Simulation summary

According to HSE06, with r²SCAN's spin-orbit correction, RbLiHgS2 [I-4m2] has a calculated band gap in the cell of 2.05 eV.
At the HSE06, with r²SCAN's spin-orbit correction level, La3CuSnSe7 [P6_3] shows a calculated band gap in the cell of 2.18 eV.
According to HSE06, with r²SCAN's spin-orbit correction, Zn2SiTe4 [I-4] (light: 520, lifetime: 1, gap: HSE06, bands: semilocal) has a calculated band gap in the cell of 1.35 eV.
At the HSE06, with r²SCAN's spin-orbit correction level, CuGaGeS4 [I-4] shows a calculated band gap in the cell of 2.82 eV.
According to HSE06, with r²SCAN's spin-orbit correction, La3CuSiS7 [P63] has a calculated band gap in the cell of 2.67 eV.
According to HSE06, with r²SCAN's spin-orbit correction, ordered TeBrCl [P1] has a calculated band gap in the cell of 1.72 eV.
According to G0W0@r²SCAN, with r²SCAN's spin-orbit correction, NaSrAsS4 [Ama2] (light: 405, lifetime: 1, gap: G0W0, bands: semilocal) has a calculated band gap in the cell of 3.51 eV.
According to G0W0@r²SCAN, with r²SCAN's spin-orbit correction, Cd3BeTe4 [P-43m] (light: 638, lifetime: 1, gap: G0W0, bands: semilocal) has a calculated band gap in the cell of 2.13 eV.
According to HSE06, with r²SCAN's spin-orbit correction, chalcopyrite cadmium silicon arsenide (light: sun, lifetime: 1, gap: HSE06, bands: semilocal) has a calculated band gap in the cell of 1.39 eV. Experimentally, it has a band gap of 1.6 eV.
According to HSE06, with r²SCAN's spin-orbit correction, potassium tetrathiomolybdate [Pnma] has a calculated band gap in the cell of 2.09 eV.
According to HSE06, with r²SCAN's spin-orbit correction, Ca8As5Br [I-4] has a calculated band gap in the cell of 2.05 eV.
At the HSE06, without spin-orbit coupling level, wurtzite boron phosphide [P6_3mc] shows a calculated band gap in the cell of 1.70 eV. As measured, BP (sphalerite) has a band gap of 2.1 eV (298 K, approximate).
At the HSE06, with r²SCAN's spin-orbit correction level, Na2PdS2 [Cmc2_1] shows a calculated band gap in the cell of 2.07 eV.
At the HSE06, with r²SCAN's spin-orbit correction level, CuTaS3 [Pnma] shows a calculated band gap in the cell of 1.14 eV. Experimentally, it has an optical gap of 1.0 eV (roughly, at an unstated temperature, by diffuse reflectance, on a powder).
At the G0W0@r²SCAN, with r²SCAN's spin-orbit correction level, Na3BiO4 [P2/c] (light: sun, lifetime: 1, gap: G0W0, bands: semilocal) shows a calculated band gap in the cell of 3.29 eV. In experiments on Na3BiO4 (P2/c), the band gap is 2.61 eV (monoclinic, powder).
At the HSE06, with r²SCAN's spin-orbit correction level, InGaS3 [Cmc21] shows a calculated band gap in the cell of 2.86 eV. Experimentally, InGaS3 (P61) has a band gap of 2.73 eV (imaging spectroscopic ellipsometry).